Crystal, Space group, System, observed, Functional, Remark, Result
RbNaBeF4 (rubidium sodium beryllium fluoride), "P6_3, #173", -, -, r2SCAN, -, conduction-band effective mass 0.62 m0
hexagonal close-packed zinc, -, -, volume = 15.21 Å³/atom (diffraction), PBEsol, -, cell volume per atom 14.0 Å³/atom
CaZn3O4 (calcium zinc oxide), "I-42m, #121", -, -, r2SCAN, -, density 4.774 g/cc; average nearest-neighbor distance 2.010 Å; unit cell dimension a 4.784 Å; lattice constant c 9.124 Å; average of the 4 shortest interatomic distances from the Ca site 2.225 Å
intermetallic CoPtNi2, "P4mm, #99", -, -, EAM (force field), without LO-TO splitting, top zone-centre optical mode 295 cm⁻¹
zincblende beryllium selenide, -, -, -, r2SCAN, -, Poisson's ratio (Voigt–Reuss–Hill average) 0.215; vL (polycrystal) 6.056 km s⁻¹; transverse elastic wave velocity in the polycrystal 3.647 km s⁻¹; elastic-constant Debye temperature TD 464.8 K
HfZrSn2S8 (hafnium zirconium tin sulfide), "P3m1, #156", -, -, PET-OMAD-S+D3(BJ) (machine-learned potential), -, arithmetic mean of the Voigt and Reuss shear moduli 27.81 GPa; polycrystalline Young's modulus (Hill) 69.10 GPa; C11 136.1 GPa; C12 34.38 GPa; C13 14.73 GPa; C33 52.10 GPa
intermetallic Co2GaAl2, "P3m1, #156", -, -, PBEsol, -, density 6.056 g/cc; average nearest-neighbor distance 2.398 Å; unit cell dimension a 3.982 Å; lattice constant c 4.822 Å; average of the 11 shortest interatomic distances from the Co site 2.509 Å
SnO, -, sheet, -, PBE+D3(BJ), -, electron affinity 2.86 eV